When Ti2CoZn (space group P4/mmm) is calculated with HSE06 hybrid DFT, the average volume per atom is 14.0 Å³ per atom.
When Fe3Ir (space group P63/mmc) (ε_biax = -1.5% in the (0001) plane) is calculated with r2SCAN meta-GGA, the computed bandgap is 0.00 eV.
When LaPtGa2 (space group Cmmm) is calculated with r2SCAN meta-GGA, the formation energy per atom is -0.98 eV/atom.
When W4Ni3 (space group P6/mmm) is calculated with r2SCAN+rVV10, the average volume per atom is 13.3 Å³ per atom.
When tetragonal SrCuO2 (under uniaxial strain of +1.5% in the [001] direction) is calculated with optB88-vdW, the N(E) within ~0.2 eV of EF is 0.173 states/eV per atom and the mean Fermi velocity ⟨vF⟩ is 6.963 10⁵ m/s.
When Al8Pb (space group I4/mmm) is calculated with DFT (PBEsol), the formation energy per atom is 0.12 eV/atom.
When CsRhSe2 (space group R-3m) is calculated with DFT (PBEsol), the formation energy per atom is -0.70 eV/atom.
We ran DFT (PBEsol) on wolframite InTaO4 (-3% [100] uniaxial strain, lateral dimensions fixed) (remark: without LO-TO splitting) and found that its ω_max(Γ) is 834 cm⁻¹. Experiment gives unstrained InTaO4 (P2/c) a highest zone-centre phonon of 829 cm⁻¹ (powder, Raman scattering).
We ran r2SCAN+D3(BJ) on HfSn2S4Se2 (space group P-3m1) and found that its threshold energy for strong absorption (10 per micrometer) is 2.380 eV, its reflectance at 589 nm is 29.88 %, its index of refraction at 589 nm is 3.398, its k (589 nm) is 0.201, its index of refraction at 193 nm is 2.519 and its k (193 nm) is 2.402.
When C6H8Cl2N2Ni (space group P2/c) is calculated with PBEsol+DMFT, the largest screened d-shell local moment in the paramagnetic phase is 1.526 μ_B and the largest unscreened (instantaneous) d-shell local moment is 1.624 μ_B.
We ran r2SCAN+rVV10 on Sc4RhCo2Hg (space group R-3m) and found that its magnetic moment per atom is 0.26 Bohr magnetons per atom.
When HfPtSi (space group P-62m) (in the unit cell of TiPtSi) is calculated with SevenNet-l3i5 (machine-learned potential), the c44 is 100.7 GPa, the Voigt-Reuss-Hill Poisson ratio ν_VRH is 0.363, the polycrystalline longitudinal sound velocity is 5.087 km/s, the S-wave velocity of the polycrystalline material is 2.361 km/s and the Debye temperature ΘD from the average sound velocity is 321.1 K.
We ran r2SCAN+rVV10 on MgNi2Ga (space group Fm-3m) and found that its average volume per atom is 12.4 Å³ per atom.
We ran r2SCAN meta-GGA on Ti4SnC2Se (space group P-6m2) and found that its a-axis lattice constant is 3.218 Å, its c is 12.68 Å, its theoretical density is 6.030 g/cm^3, its nearest-neighbor distance averaged over all atoms is 2.314 Å, its shortest Sn–neighbor distance in the first coordination shell is 2.967 Å and its longest Sn bond length in the first coordination shell is 3.218 Å.
When Ni3ZnO7 (space group R-3) (ε_biax = +1% in the (0001) plane) is calculated with r2SCAN meta-GGA, the average electron effective mass is 1.57 m0.
When K2TeF2Cl4 (space group I4/mmm) is calculated with r2SCAN meta-GGA (remark: doubtful), the harmonic average of the effective mass of holes over crystal directions is 1.601 m0.